LiNbO3-type InFeO3 in R3c was studied in SCAN (remark: not the ground state), where its computed bandgap equals 1.0 eV.
Within GGA-PBE, orthorhombic ordered In0.25Ga0.25Al0.5N in Ama2 is found to have a computed bandgap of 1.8 eV.
Within optB88-vdW, orthorhombic TiCsOSe in Pmm2 is found to have a computed bandgap of 0.0 eV.
A sheet of HfSeTe (on the lattice of WSeTe) was studied in HSE, where its computed bandgap equals 0.0 eV.
rhombohedral ordered In0.5Al0.5GaO3 in R3 (+3% uniaxial strain along [1-100]) was studied in PBE0@PBE, where its computed bandgap equals 4.5 eV.
Experiment gives TiSr2O4 (I4/mmm) a band gap of 3.5 eV (powder, UV-Vis against BaSO4). Within PBEsol+U, K2NiF4-type TiSr2O4 is found to have a computed bandgap of 2.3 eV.
Experimentally, AlF3 (R-3c) has a band gap of 11.0 eV (approximate value). alpha-AlF3 in R-3c was studied in HSE06@PBE, where its computed bandgap equals 10.2 eV.
monoclinic Ga6P4SbAs in Pm (-3.6% biaxial strain in the (001) plane, other dimensions held) was studied in GLLB-SC, where its computed bandgap equals 0.7 eV.
trigonal ordered MoS1.5Te0.5 in P3m1 (-0.75% uniaxial strain along [0001]) was studied in PBE+D3(BJ), where its computed bandgap equals 0.3 eV.
CsLiCaF4 in P4/mmm was studied in rVV10, where its computed bandgap equals 4.1 eV.
Within r2SCAN+rVV10, a freestanding sheet of SnHf3Se2S6 is found to have a computed bandgap of 0.3 eV.
Experiment gives unstrained Cd4HgTe5 (alloy, F-43m) a band gap of 1.05 eV (300 K, optical transmission). Cd4HgTe5 in I-4 (+2% biaxial strain in the (001) plane, other dimensions held) was studied in GGA-PBEsol, where its computed bandgap equals 0.2 eV.
Within RPBE, orthorhombic NbPtNi intermetallic in Imm2 is found to have a computed bandgap of 0.0 eV.
tetragonal In3PSb2 in I4/mmm (-0.8% uniaxial strain along [100]) was studied in revPBE, where its computed bandgap equals 0.0 eV.
Within r²SCAN, Si5C4Ge in R3m (at 12 GPa) is found to have a computed bandgap of 0.0 eV.
orthorhombic InGaAsBi in Pmm2 (on the lattice of InGaAsSb) was studied in PBE+D3(BJ), where its computed bandgap equals 0.0 eV.
Experiment gives In2O3 (cubic, Ia-3) a band gap of 2.8 eV (direct). Within HSE06@PBE, monoclinic indium oxide In2O3 in C2/m is found to have a computed bandgap of 2.2 eV.
Al2B2N2AsP in P-6m2 was studied in TASK, where its computed bandgap equals 0.4 eV.
orthorhombic ordered Ge0.5Si0.5O2 in Ima2 was studied in HSE06@PBE, where its computed bandgap equals 5.8 eV.
Experiment gives unstrained ZnS (β, F-43m) a band gap of 3.54 eV (300 K). zinc-blende ZnS in F-43m (+1% biaxial strain in the (111) plane, other dimensions held) was studied in PBE0@PBE, where its computed bandgap equals 3.9 eV.
Within r²SCAN, cubic ordered Al0.25In0.75N in P-43m is found to have a computed bandgap of 0.8 eV.
Within HSE, orthorhombic zirconium tin oxide ZrSnO4 in Cmmm is found to have a computed bandgap of 3.7 eV.
Measurements on WSe2 (P63/mmc) find a band gap of 1.2 eV (n-type). hexagonal tungsten selenide WSe2 in P6_3/mmc (on the lattice of WS2) was studied in PBE+D3(BJ), where its computed bandgap equals 0.5 eV.
NaWOH3 in P-1 was studied in r²SCAN, where its computed bandgap equals 0.0 eV.
As measured, MoB (Cmcm) has a band gap of 0 eV (β, metallic, no gap). Within LAK, beta-MoB in Cmcm is found to have a computed bandgap of 0.0 eV.
cubic Hf3GeO8 in P-43m (+2% biaxial strain in the (111) plane, other dimensions held) was studied in HSE06@PBE, where its computed bandgap equals 6.0 eV.
Experimentally, unstrained BN (hexagonal, P63/mmc) has a band gap of 5.95 eV (single crystal, direct, estimated from experiment). h-BN in P63/mmc (+0.5% uniaxial strain along [1-100]) was studied in PBE0, where its computed bandgap equals 5.5 eV.
CuAu-ordered GaAlN2 in P-4m2 (+3% biaxial strain in the (110) plane) was studied in HSE, where its computed bandgap equals 3.8 eV.
orthorhombic NbSi3C2Ge2 in Amm2 was studied in rev-vdW-DF2, where its computed bandgap equals 0.0 eV.
Within DFT-LDA, monoclinic GeSiCSn in Cm (-0.75% biaxial strain in the (100) plane) is found to have a computed bandgap of 0.0 eV.
Within GW (G0W0 from PBE), SnSiO4 in Cmmm (+1.5% biaxial strain in the (010) plane) is found to have a computed bandgap of 3.6 eV.
CdHgSeTe in P3m1 (-1% uniaxial strain along [0001]) was studied in PW91, where its computed bandgap equals 0.0 eV.